Compound  Symmetry  System  Theory  Remark  Result  observed
PtPd2NiSi2Ge2  Pm  -  DFT-PBEsol  -  D(E) averaged from about 0.4 eV below to about 0.4 eV above EF 0.283 states/eV per atom; energy relative to the composition-weighted average of PtPd2NiGe4 and PtPd2NiSi4 in their Pm forms 6.959 meV per atom  -
LAH  #35  V_H⁰ defect (site 1 of 2), biaxially strained by +0.75% in the (110) plane, cell of 48 atoms  DFT-PBEsol  -  mean outward relaxation of the nearest neighbours around the defect 1.435 Å; max. displacement of host atoms 1.437 Å  -
vanadium(IV) sulfide  #164  Sb_S defect, 12.5% Sb-doped  r2SCAN+rVV10  -  D(E) averaged from about 0.4 eV below to about 0.4 eV above EF 0.473 states/eV per atom; spin polarization near the Fermi level 7.82 %; net spin magnetization integrated over the cell 2.804 μB; largest local spin magnetic moment μ_spin 1.182 μB  -
PdPtSiGe  #26  -  DFT-PBE  doubtful: it includes the strain energy of another functional's geometry  ΔEf -0.5 eV atom⁻¹  -
Ni2TiAl  #225  V_Ti⁰ defect, relative to the pure elements, supercell of 32 atoms  PW91  doubtful: it includes the strain energy of another functional's geometry  defect formation energy 2.5 eV  -
TiSn2S3Se3  R3  sheet, 1 layer  r2SCAN+rVV10  doubtful  CBM depth below vacuum 6.0 eV  -
Sn3GeHfSiN8  #6  -  DFT-PBE  -  V/N 15 Å^3/atom  -
hafnium(IV) chloride  #2  V_Cl⁰ defect (2-fold site), periodic cell with 30 atoms  PBE+D3(BJ)  -  net spin magnetization integrated over the cell 1 μB; largest local spin magnetic moment μ_spin 0.300 μB  -
orthorhombic silicon(IV) selenide  #72  (100) biaxial strain, ε∥ = +1%  rev-vdW-DF2  -  unit cell dimension a 5.941 Å; b-axis length 9.511 Å; lattice parameter c 5.953 Å  SiSe2 (Ibam): a = 6.003 Å (quoted from Pearson's Handbook, on the paper's own axes)
Ga2TeSe  P63mc  -  PBE+D3(BJ)  -  conduction-band effective mass 0.09 m0  -
Ti3NbCN3  #160  Mn_Ti defect (site 1 of 3), 1 out of 12  DFT-PBEsol  doubtful  ΔE_sub 3.7 eV  -
KRbHg7  #156  -  optB86b-vdW  -  ΔEf -0.2 eV atom⁻¹  -